First-principles data

ordered Ge0.25Si0.75O2 [C2], -0.8% [100] uniaxial strain; PBEsol; unit-cell parameter a: 7.022 Å; lattice parameter b: 7.078 Å; c-axis lattice parameter: 6.970 Å; crystallographic density D_x: 2.731 g/cm^3; mean nearest-neighbour (NN) spacing: 1.644 Å; minimum distance from O to its nearest neighbors: 1.630 Å
AlInN4Sc2 [Cmmm]; LDA; calculated minimum direct band gap: 0.765 eV
2H-SiC [P63mc], +2.4% biaxial strain in the (10-10) plane, other dimensions held; PET-MAD-S 1.6 (machine-learned potential) (remark: without LO-TO splitting); highest phonon wavenumber at q = 0 (without LO–TO splitting): 791 cm-1 [observed: unstrained SiC (3C (zinc blende), F-43m): highest zone-centre phonon 797.5 cm⁻¹ (292 K, FTIR reflectance)]
CuFe7C2 [P4/mmm], -0.5% biaxial strain in the (001) plane; PET-OMat-S (machine-learned potential); strain energy per atom: 0.674 meV per atom; average of the two in-plane principal stresses (tension taken as positive): -2.030 GPa